With GGA-PBEsol, we obtain for a (0001)-oriented epsilon-Fe surface (3.8 Å thick) (remark: doubtful) a specific surface energy of 3.2 J/m². When Fe (phase not stated) is measured, the mean surface energy is 1.95 J/m² (crystal-vapor).

With GGA-PBEsol, we obtain for a neutral C-site vacancy in rhombohedral NbTaC2 [R-3m] (28-atom supercell, elemental reference states) a defect formation enthalpy ΔH_f of 0.3 eV.

With HSE, we obtain for Ag substituting for Pd in Na2PdC2 [P-3m1] (1 in 6) a calculated largest spacing between adjacent energy levels near the Fermi level of 1.084 eV and a calculated HOMO-LUMO energy gap ΔE_HL of 0.000 eV. As measured, undoped Na2PdC2 (P-3m1) has a smallest direct gap of 2.09 eV (powder, diffuse reflectance).

Calculations on a 2D sheet of Nb2PdSeS5 with PW91 yield a calculated energy band gap of 0.0 eV.

Calculations on monoclinic AlCuAg [C2/m] with GGA-PBEsol yield a min. internuclear distance of 2.530 Å.

With GGA-PBE, we obtain for Cr3Mo3Si2 [R32] an average volume per atom of 13 A^3/atom.

With r²SCAN, we obtain for a (0 1 0)-oriented monoclinic VTaO5 surface [P21/m] (3.7 Å thick) an ionisation energy of 7.2 eV.

Calculations on tetragonal Ti2ZrHfO8 [P422] with r²SCAN+rVV10 yield a calculated energy band gap of 3.4 eV.